We ran r2SCAN on a (001)-oriented cubic nickel diphosphide surface (film thickness 10.8 Å) and found that its work function Φ is 4.87 eV.

When Ca2HgSn in I4/mmm is calculated with PBEsol, the calculated band gap is 0.00 eV.

When the (0001) surface of trigonal Te in P3121 (7.9 Å film) is calculated with PBE+SOC, the calculated band gap is 0.00 eV. As measured, bulk Te (P3221) has a band gap of 0.33 eV.

When V_C^{0} (next to 3 Si and 1 Sn) in cubic ordered Sn0.125Si0.875C in F-43m, no. 216 (32-atom supercell, elemental reference states) is calculated with LDA, the E_f is 2.17 eV.